Calculated properties

[MS2] rock-salt LiI (remark: without LO-TO splitting): highest zone-center phonon frequency = 130 cm-1; vs experiment: LiI (Fm-3m): highest zone-centre phonon 144 cm⁻¹ (film, far-infrared transmission)
[DFT-r2SCAN] ZrCoSi (space group Pnma, No. 62): Curie Weiss temperature = 141 K